Formula  Symmetry  Case  measured  Functional  Remark  Result
ZrTiSe4  P2/m  -3% biaxial strain in the (001) plane, other dimensions held  -  r2SCAN+rVV10  -  density of states within about 0.2 eV of the Fermi level 0.139 states/eV per atom
N1 Ru1 Zr2  Immm  -  -  rSCAN  -  density of states within about 0.2 eV of the Fermi level 0.918 states/eV per atom; mean Fermi velocity 2.635 10⁵ m/s
Sb2RuFeO6  Cm  -  -  BLYP  -  density of states within about 0.2 eV of the Fermi level 0.572 states/eV per atom; spin polarisation near the Fermi level -35.51 %; largest spin moment on one atom 3.844 μB
Ag1 Bi2 Sn1 Te4  P2/m  at p = 2 GPa  -  WC  -  density of states within about 0.2 eV of the Fermi level 0.582 states/eV per atom
Fe7 Si1  I4/mmm  -  -  r²SCAN  -  density of states within about 0.2 eV of the Fermi level 0.634 states/eV per atom; spin polarisation near the Fermi level -43.38 %; largest spin moment on one atom 2.629 μB
Re1 Ru2 Sb1  Fm-3m  at the lattice parameters of MnRu2Sb  -  HSE  -  density of states within about 0.2 eV of the Fermi level 0.305 states/eV per atom; spin polarisation near the Fermi level 91.15 %; largest spin moment on one atom 1.889 μB
Pd3 Zr1  Pm-3m  -  -  LDA+SOC  -  density of states within about 0.2 eV of the Fermi level 0.431 states/eV per atom; mean Fermi velocity 2.400 10⁵ m/s
Hf1 Ni2 Sb1  Fm-3m  -  -  r²SCAN  -  density of states within about 0.2 eV of the Fermi level 0.322 states/eV per atom; mean Fermi velocity 7.009 10⁵ m/s
CdMoN2  P63mc  -1.5% uniaxial strain along [0001]  -  WC  -  density of states within about 0.2 eV of the Fermi level 0.138 states/eV per atom
F6 Nb1 Zr1  Fm-3m  -  -  r²SCAN  doubtful: a missing or small moment may come from starting with too little spin, or none  density of states within about 0.2 eV of the Fermi level 1.148 states/eV per atom
Ge1 Si3 W2  Amm2  -  -  BEEF-vdW  -  density of states within about 0.2 eV of the Fermi level 0.332 states/eV per atom
Mo2CdC  R3m  on the lattice of Mo2GaC  -  GAM  -  density of states within about 0.2 eV of the Fermi level 0.674 states/eV per atom; mean Fermi velocity 3.489 10⁵ m/s
1T-ZrTe2  -  uniaxial strain ∥ [1-100]: +1.6%, transverse dimensions constant  -  HSE06+D3(BJ)  -  density of states within about 0.2 eV of the Fermi level 0.111 states/eV per atom
L10 FePt  -  shear strain of +4.5% between the [110] and [001] directions  FePt (P4/mmm): ordered moment 2.8 μB (for Fe, by neutron diffraction, on a bulk sample)  revTPSS  -  density of states within about 0.2 eV of the Fermi level 0.621 states/eV per atom; mean Fermi velocity 5.281 10⁵ m/s; spin polarisation near the Fermi level -39.04 %; largest spin moment on one atom 2.922 μB; energy relative to the unstrained cell 11.21 meV/atom; shear stress 5.901 GPa
B1 Os6 Si2  P-62m  -  -  AM05  -  density of states within about 0.2 eV of the Fermi level 0.636 states/eV per atom
Ca1 Co2 Sn2  I4/mmm  -  -  GGA-PBEsol  -  density of states within about 0.2 eV of the Fermi level 0.597 states/eV per atom; shear modulus (Hill average) 35.25 GPa; Young's modulus (Hill average) 93.23 GPa; elastic constant C11 124.6 GPa; elastic constant C12 62.60 GPa; elastic constant C13 68.63 GPa
Ni1 Pd1 Si1  P4/nmm  at the lattice parameters of PdNiGe  -  HSE  -  density of states within about 0.2 eV of the Fermi level 0.127 states/eV per atom
Cd1 Mg2 Ti1  P4/mmm  -  -  r²SCAN  -  density of states within about 0.2 eV of the Fermi level 0.899 states/eV per atom; mean Fermi velocity 3.295 10⁵ m/s
Al1 Pt2 Sc2  Immm  at the lattice parameters of Sc2Co2Al  -  r²SCAN  -  density of states within about 0.2 eV of the Fermi level 0.671 states/eV per atom; shear modulus (Hill average) 58.16 GPa; Young's modulus (Hill average) 162.1 GPa; Poisson's ratio (Hill average) 0.393; longitudinal speed of sound in a polycrystal 5.543 km/s; transverse speed of sound in a polycrystal 2.326 km/s
Ta3Ni  Cmmm  at 8 GPa  -  MGGAC  -  density of states within about 0.2 eV of the Fermi level 0.933 states/eV per atom; mean Fermi velocity 3.852 10⁵ m/s
B4 Co1 Cr4 Ni1  Pmmm  under biaxial strain of +1% in the (100) plane  -  OFR2  -  density of states within about 0.2 eV of the Fermi level 0.682 states/eV per atom
Fe3Ir  Immm  -  -  GGA-PBEsol  -  density of states within about 0.2 eV of the Fermi level 0.954 states/eV per atom; mean Fermi velocity 3.182 10⁵ m/s; spin polarisation near the Fermi level 4.47 %; largest spin moment on one atom 2.575 μB
As2 Ba1 Hf1  P63/mmc  -  -  r²SCAN  -  density of states within about 0.2 eV of the Fermi level 0.141 states/eV per atom
Bi1 Ni3  I4/mmm  -  -  rVV10  -  density of states within about 0.2 eV of the Fermi level 0.855 states/eV per atom; mean Fermi velocity 3.391 10⁵ m/s